r²SCAN predicts that sinoite (disilicon dinitride oxide) has a mean Bader charge (Si) of 3.25 e, a mean Bader charge (O) of -1.70 e and a mean Bader charge (N) of -2.41 e. r²SCAN predicts that La2Pd3PtP4 (space group P-4m2) has a unscreened plasma energy of free electrons of 3.85 eV, a least unscreened plasma energy over polarisations of 2.65 eV, a lowest plasmon of 16.34 eV, a sunlight absorbed by an opaque piece of 47 %, a daylight through a 10 nm film of 32 % and a width of hyperbolic range of 0.00 eV. r²SCAN predicts that Lu2CoGe2 (space group C2/m) has a net moment of 0.00 μB per atom. r²SCAN gives Ni₂In₂Ga (space group Immm, no. 71) a width of hyperbolic range of 0.00 eV and a mean interband ε2 from 800 to 2500 nm of 16. r²SCAN+U predicts that LiCrSnF₆ (space group P312, no. 149) has an energy of formation of -2.85 eV per atom. r²SCAN+rVV10 gives Ba₃YSe₄ (space group Cmmm, no. 65) an absorption of a small sphere in water (400 to 700 nm) of 1.1 μm²/μm³ and an absorption of a small sphere in water (700 to 1350 nm) of 21 μm²/μm³. r²SCAN+U predicts that RbTi₄O₈ (space group Cm, no. 8) has a hole mass (along b) of 5.6 m_e, a hole mass (at 2° from the normal to the ab plane) of 8.4 m_e and a hole mass (at 2° from a) of 41 m_e. r²SCAN gives TaPd₅Al₄ (space group P4/mmm, no. 123) a shear modulus of 60.2 GPa, a Young's modulus of 163 GPa, a Poisson ratio of 0.35, a density of 9.37 g/cm³, a hydrostatic bulk modulus of 183 GPa and a universal anisotropy index of 1.9. r²SCAN predicts that Tl₂PbCu(NO₂)₆ (space group Fmmm, no. 69) has an elastic constant (C11) of 74.5 GPa, an elastic constant (C12) of 25.8 GPa, an elastic constant (C13) of 17.0 GPa, an elastic constant (C22) of 72.5 GPa, an elastic constant (C23) of 17.1 GPa and an elastic constant (C33) of 61.4 GPa. r²SCAN gives Ti₅Si (space group Cmmm, no. 65) an elastic constant (C11) of 171 GPa, an elastic constant (C12) of 71.8 GPa, an elastic constant (C13) of 114 GPa, an elastic constant (C22) of 206 GPa, an elastic constant (C23) of 86.4 GPa and an elastic constant (C33) of 171 GPa. r²SCAN gives Ca2MgNi4P3 (space group P-4m2) a states at the Fermi level of 0.53 per eV per atom. r²SCAN gives Na3Li2AlSi2O8 (space group Cmce) an electron mass (along c) of 0.49 m_e, an electron mass (along a) of 0.51 m_e and an electron mass (along b) of 0.51 m_e. r²SCAN predicts that zircon-type ytterbium orthovanadate has a shear modulus of 53.9 GPa, a Young's modulus of 144 GPa, a Poisson ratio of 0.34, a density of 6.20 g/cm³, a hydrostatic bulk modulus of 144 GPa and a universal anisotropy index of 2.6. In experiments on it, the bulk modulus is 141 GPa (powder, high-pressure X-ray diffraction in methanol-ethanol). r²SCAN+rVV10 gives PbInNpCl₆ (space group P3̄1c, no. 163) an electron mass (in the ab plane) of 42 m_e. r²SCAN+U gives MnSnO₄ (space group I4₁md, no. 109) a Curie Weiss temperature of -26 K. r²SCAN+rVV10 gives C₁₆H₁₂CdN₆S₄ (space group P2₁/c, no. 14) an elastic constant (C46) of -0.9 GPa.